HSE06@PBE predicts that the (100) surface of ZrO2 (P42/nmc) (14.3 Å film) (remark: doubtful: the cells may differ in a second way, such as a distortion that only some of them made, so their differences needn't come from the stated change) has an ionization potential of 6.95 eV.
PW91 gives SnPbTe$_{2}$(110) surface (P4/mmm, #123) (9.7 Å thick film) an ionization potential of 4.31 eV.
LAK predicts that the (110) surface of rock-salt PbSe (Fm-3m) (13.1 Å film) has an ionization potential of 4.90 eV.
PBE+D3(BJ) predicts that a two-dimensional crystal of BiSbBr$_{6}$ (C2, #5) (2 monolayers) has an ionization potential of 6.68 eV.
PBE0@PBE gives β-NaFeO2-type magnesium silicon nitride(010) surface (16.2 Å thick film) an ionization potential of 6.81 eV.
LDA gives Mg$_{2}$BaSb$_{2}$(10-11) surface (P-3m1, #164) (14.9 Å thick film) an ionization potential of 4.59 eV.
PBE+D3 gives a neutral S vacancy defect in a sheet of SnS$_{2}$ (stannic sulfide) (calculated in a cell of 36 atoms) (remark: doubtful) an ionization potential of 6.04 eV.
LDA predicts that α-gallia(0001) surface (R-3c, #167) (4.5 Å thick film) has an ionization potential of 6.41 eV.
r²SCAN gives SiSn(010) surface (Imm2, #44) (11.1 Å thick hydrogen-passivated film) an ionization potential of 4.72 eV.
PBE gives AlGaAs$_{2}$(100) surface (C2, #5) (14.2 Å thick film) an ionization potential of 5.12 eV.
rSCAN predicts that the (100) surface of ZrSe2 (Pca21) (13.3 Å film) has an ionization potential of 4.28 eV. Experiment gives ZrSe2 (P-3m1) an ionisation energy of 6.12 eV (single crystal, (001) face, photoemission).
HSE06@PBE predicts that a two-dimensional crystal of 4H-stannic selenide (3 monolayers) (remark: doubtful) has an ionization potential of 6.29 eV.
HSE06@PBE predicts that a sheet of Ga2TeSe (R3m) (3 layers) (remark: doubtful) has an ionization potential of 5.67 eV.
PBE gives a (001) film of GeO2 (about 7 Å thick) an ionization potential of 7.07 eV.
PBEsol+D3 gives a sheet of SiH (P-3m1) (4 layers) an ionization potential of 5.05 eV.
PBE predicts that ilmenite-type zinc tin trioxide(0001) surface (R-3, #148) (9.5 Å thick film) has an ionization potential of 6.88 eV.
PW91 gives alpha-quartz silicon(IV) oxide(0001) surface (P3$_{2}$21, #154) (9.1 Å thick film) an ionization potential of 8.16 eV. As measured, SiO2 (amorphous) has an ionisation energy of 9.4 eV.
HSE06@PBE gives a two-dimensional crystal of Pt$_{3}$ZrSe$_{8}$ an ionization potential of 5.75 eV.
r²SCAN gives BiBe$_{2}$I(11-20) surface (P3m1, #156) (8.2 Å thick film) (remark: doubtful: the cells may differ in a second way, such as a distortion that only some of them made, so their differences needn't come from the stated change) an ionization potential of 4.30 eV.
HSEsol gives a sheet of Cr2O2BrCl an ionization potential of 7.20 eV.
PBE0@PBE gives a two-dimensional crystal of antimonselite (antimony(III) selenide) (1-layer-thick film) an ionization potential of 5.88 eV. Experimentally, Sb2Se3 (orthorhombic, Pbnm setting, Pnma) has an ionisation energy of 5.13 eV ((100) face, XPS valence band edge and secondary electron cut-off).
r²SCAN predicts that the (11-20) surface of In4GaAs2Sb3 (R3m) (4.4 Å film) has an ionization potential of 5.11 eV.
PBEsol gives the (100) surface of SiGe5 (I-4m2) (8.0 Å film, hydrogen-capped) an ionization potential of 4.46 eV.
rev-vdW-DF2 predicts that a two-dimensional crystal of MnCdCl$_{4}$ (C2/m, #12) (1-layer-thick film) has an ionization potential of 6.56 eV.
PBEsol gives zinc-blende gallium monophosphide(110) surface (F-43m, #216) (9.6 Å thick film) an ionization potential of 5.31 eV. In the lab, it shows an ionisation energy of 6.01 eV ((110) face).
r²SCAN predicts that the (110) surface of AlN (F-43m) (9.3 Å film) has an ionization potential of 5.90 eV. In experiments on AlN (P63mc), the ionisation energy is 9.5 eV (air-exposed epitaxial film, unchanged after sputter and anneal, synchrotron ARUPS).
r²SCAN gives the (100) surface of Sc3GaN4 (I4/mmm) (6.7 Å film) an ionization potential of 3.96 eV.
TPSS gives a sheet of In4Se3S (Cm) (1 layer) (remark: doubtful) an ionization potential of 6.06 eV.
RPBE gives scheelite-type lead(II) tungstate(001) surface (11.6 Å thick film) an ionization potential of 6.67 eV.
HSE06 gives a two-dimensional crystal of BiSbSTe$_{2}$ an ionization potential of 5.54 eV.
LDA predicts that a two-dimensional crystal of WSSe (P-3m1, #164) (4 monolayers) has an ionization potential of 4.67 eV.
r²SCAN gives the (010) face of HfSiO$_{4}$ (hafnium(IV) silicate) (Cmmm, #65) (6.6 Å thick film) an ionization potential of 7.61 eV.